Calculated properties

formula & symmetry & theory & average volume per atom [A^3/atom] & measured \\
\hline
ordered Ga₁.₅Al₁.₅BiN₂ & Cm & PBEsol & 15.5 & - \\
Co₂Al₅ & P6₃/mmc & SevenNet-l3i5 (machine-learned potential) & 13.8 & volume 13.67 Å³/atom (diffraction) \\